Computed values

r²SCAN+rVV10 gives a neutral Te-on-Sn antisite defect (TeSn) in GeSnTe<sub>3</sub> (P-31m) (supercell of 30 atoms) a mean outward shift of the defect site's first shell of neighbours of -0.001 Å and a largest shift of a host atom of 0.073 Å.
HISS predicts that Ag incorporated on the Pt sublattice (AgPt) in Cu<sub>5</sub>GePt<sub>2</sub> (Pbam) (substitution level 1/8) has a density of states within about 0.4 eV of the Fermi level of 0.227 states/eV per atom.
r²SCAN+D3(BJ) predicts that Br incorporated on the Te sublattice (BrTe) (3-fold site) in In<sub>3</sub>Te<sub>4</sub> (R-3m) (substitution level 1/16) has a lattice constant a of 4.283 Å, a lattice constant c of 40.80 Å, a mean distance from the doped site to its 3 nearest neighbours of 2.924 Å and a change in volume per atom of -0.212 %.
DFT-LDA gives a monoclinic zinc molybdate(001) slab (7.3 Å thin film) an electron affinity of 5.58 eV.
HISS gives a Co<sub>3</sub>Fe<sub>4</sub>Pd(100) slab (I4/mmm) (5.8 Å thin film) a magnetic moment of 2.33 μB per atom.
DFT (r2SCAN) predicts that a strontium peroxide(001) slab (Immm) (9.7 Å thin film) has an electron affinity of 1.23 eV.
EAM (force field) gives the (100) surface of Fe2Pd8Al (C2/m) (13.2 Å film) a surface energy of 1.86 J/m².
DFT-LDA gives strontium metavanadate (C2/m) a volume of 12.3 Å³ per atom. In the lab, SrV2O6 (Pnma) shows a volume of 12.49 Å³/atom (diffraction).
LAK gives AlIn<sub>3</sub>ScTe<sub>6</sub>Y (C2) (remark: doubtful: it includes the strain energy of another functional's geometry) an energy of mixing from YSc2In3Te6 and YAl2In3Te6 in the C2/m structure of 6.056 meV/atom.
DFT (PBEsol) gives a neutral Ti-on-As antisite defect (TiAs) (9-fold site) in As<sub>4</sub>Ti<sub>4</sub>Zr<sub>3</sub> (Immm) (supercell of 33 atoms) a density of states within about 0.4 eV of the Fermi level of 0.735 states/eV per atom.
DFT (r2SCAN) gives Ag substituting for Zn in Y6RhZn (C2/m) (1 in 4) a density of states within about 0.4 eV of the Fermi level of 1.184 states/eV per atom.
DFT (r2SCAN) gives GeMoSi (P3<sub>2</sub>12) an onset of strong absorption (10 per μm) of 1.119 eV, a reflectance at 589 nm of 53.09 %, a refractive index at 193 nm of 2.338 and an extinction coefficient at 193 nm of 3.631.
DFT (r2SCAN) gives Ga incorporated on the Si sublattice (GaSi) (site 9 of 11) in CGe<sub>4</sub>Si<sub>11</sub> (Pm) (substitution level 1/22) a density of states within about 0.4 eV of the Fermi level of 0.123 states/eV per atom.
r²SCAN+rVV10 gives Sn incorporated on the Si sublattice (SnSi) in CrIrMnSi (F-43m) (substitution level 1/8) a density of states within about 0.4 eV of the Fermi level of 0.383 states/eV per atom, a spin polarisation near the Fermi level of 45.01 %, a net spin moment of the cell of 63.98 μB and a largest spin moment on one atom of 3.992 μB.
HISS predicts that Hf incorporated on the Ti sublattice (HfTi) in B<sub>2</sub>O<sub>6</sub>SnTi (R-3) (substitution level 1/4) has a calculated widest gap near the Fermi level of 3.862 eV and a calculated gap between filled and empty levels of 3.862 eV.
HSE06+D3 predicts that H<sub>2</sub>Hf<sub>2</sub>I<sub>2</sub>SeTe (Pm) has a density of 7.887 g/cm³, a mean distance to the nearest neighbour of 2.469 Å, a mean distance from Te to its 6 nearest neighbours of 2.883 Å and a mean distance from Se to its 6 nearest neighbours of 2.719 Å.